DFT results

Q: What does PET-OMat-S (machine-learned potential) give for rhombohedral MgHg2Zn2Te5 (space group R3m) (remark: without LO-TO splitting)?
A: The ω_max(Γ) is 261 cm-1.

Q: What does GGA-PBEsol give for monoclinic Cd3Zn2STe4 (space group Cm) (remark: without LO-TO splitting)?
A: The ω_max(Γ) is 286 cm-1.

Q: What does HSE give for cubic MgLaCu2 (space group Fm-3m) (remark: without LO-TO splitting)?
A: The ω_max(Γ) is 194 cm-1.

Task: estimate the GGA-PBEsol result for rhombohedral PbZrO3 (space group R3m) (remark: without LO-TO splitting).
Answer: ω_max(Γ) 558 cm-1

Task: estimate the GGA-PBEsol result for trigonal RbAu3Se2 (space group P-3m1) (remark: without LO-TO splitting).
Answer: ω_max(Γ) 247 cm-1

Q: What does GGA-PBEsol give for Ac2Lu2Te5S (space group Cm) (-0.8% biaxial strain in the (010) plane) (remark: without LO-TO splitting)?
A: The ω_max(Γ) is 215 cm-1.

Q: What does WC give for RbBrF6 (space group R-3m) (+1.5% biaxial strain in the (10-10) plane) (remark: without LO-TO splitting)?
A: The ω_max(Γ) is 536 cm-1.
Measurements on unstrained RbBrF6 (R-3) find a highest zone-centre phonon of 564 cm⁻¹ (powder, Raman spectroscopy at room temperature).

Task: estimate the r²SCAN result for orthorhombic Cs2VI3F (space group Immm) (remark: without LO-TO splitting).
Answer: ω_max(Γ) 253 cm-1